## Li in Fm-3m, +3.6% biaxial strain in the (110) plane
SevenNet-l3i5 (machine-learned potential) results
cell volume per atom: 21.1 Å3/atom
observed: unstrained Li (Fm-3m): volume 21.35 Å³/atom (diffraction)

## ZnSrAsF in P4/nmm
GGA-PBE results
cell volume per atom: 19.7 Å3/atom

## Cu₂TlSe₂ in I4/mmm
DFT-LDA results
cell volume per atom: 19.3 Å3/atom

## WC-type NbN, pressurized to 1.5 GPa
r²SCAN results
cell volume per atom: 10.8 Å3/atom
observed: NbN (P-6m2) at ambient pressure: volume 10.44 Å³/atom (diffraction)

## SiPt in Pmma
GGA-PBEsol results
cell volume per atom: 14.3 Å3/atom
observed: SiPt (Pnma): volume 14.95 Å³/atom (diffraction)

## anatase TiO2 in I41/amd, +1% biaxial strain in the (001) plane
GGA-PBEsol results
cell volume per atom: 11.4 Å3/atom
observed: unstrained TiO2 (I41/amd): volume 12.01 Å³/atom (diffraction)

## LaKTe₂ in R3̄m
LAK results
cell volume per atom: 40.5 Å3/atom
observed: volume 38.36 Å³/atom (diffraction)

## TiAg in I4₁/amd
GGA-PBEsol results
cell volume per atom: 16.6 Å3/atom
observed: TiAg (P4/mmm): volume 17.17 Å³/atom (diffraction)

## CuAu-ordered GaAlN2 in P-4m2, +0.5% biaxial strain in the (001) plane
r²SCAN+rVV10 results
cell volume per atom: 10.9 Å3/atom

## Al2Mo in P4/mmm
PW91 results
cell volume per atom: 19.4 Å3/atom

## fluorite-type PtGa2 in Fm-3m, at 6 GPa
GGA-PBE results
cell volume per atom: 17.3 Å3/atom
observed: PtGa2 (Fm-3m) at ambient pressure: volume 17.21 Å³/atom (diffraction)

## MoHfC in R3m
GGA-PBEsol results
cell volume per atom: 13.9 Å3/atom